DFT results

DFT (PBE) predicts that a (11-20)-oriented surface of trigonal Al2NP (P3m1, trigonal) (film 5.2 angstroms in thickness) has a surface energy of 0.67 J/m2. DFT (PBEsol) predicts that a 2D sheet of Sn2ZrPtS8 has an electron affinity of 5.37 eV. rSCAN gives normal spinel magnesium aluminate a calculated band gap of 6.25 eV. DFT (r2SCAN) gives a (001) slab of tin (approximately 9 Å thick, with Si on the outermost Sn sites) a density of states within about 0.2 eV of the Fermi level of 0.453 states/eV per atom. DFT (PBEsol) predicts that neutral antisite Se on the Te sublattice (Se_Te) (site 1 of 2) in monoclinic Zn5SSe2Te2 (Cm, monoclinic) (relative to the pure elements, supercell of 30 atoms) has a defect formation energy of -0.67 eV. HSE06@PBE gives HfZrSi2O8 (I-4m2) a calculated widest gap near the Fermi level of 6.951 eV and a calculated gap between filled and empty levels of 6.951 eV. r2SCAN+D4 gives a (10-10)-oriented surface of wurtzite cadmium telluride (film 12.1 angstroms in thickness) a calculated band gap of 1.69 eV. Experiment gives CdTe (hexagonal, P63mc) an optical gap of 1.41 eV (SILAR-grown polycrystalline film, 272 nm thick, grain size about 22 nm). DFT (r2SCAN) gives Ti at the vanadium position (Ti_V) (site 2 of 2) in a sheet of V2MoO8 (site fraction 1/6) a net spin moment of the cell of 1 μB and a largest spin moment on one atom of 0.415 μB. vdW-DF-cx predicts that Zr at the Sc position (Zr_Sc) in rocksalt scandium nitride (site fraction 1/16) (remark: doubtful: it includes the strain energy of another functional's geometry) has a substitution energy of -0.27 eV. r2SCAN+rVV10 gives neutral H in an interstitial position (H_i) in rhombohedral HfZrCN (R3m, rhombohedral) (calculated in a cell of 28 atoms) a density of states within about 0.4 eV of the Fermi level of 0.211 states/eV per atom. r2SCANh gives tetragonal ordered Hf0.75Ti0.25O2 (I-42m, tetragonal) a calculated widest gap near the Fermi level of 4.791 eV and a calculated gap between filled and empty levels of 4.791 eV. rev-vdW-DF2 predicts that a 2D sheet of orthorhombic germanium monosulfide (3-layer stack) has a calculated smallest direct gap of 1.325 eV. When bulk GeS (Pnma) is measured, the smallest direct gap is 1.6 eV (single crystal, room-temperature absorption).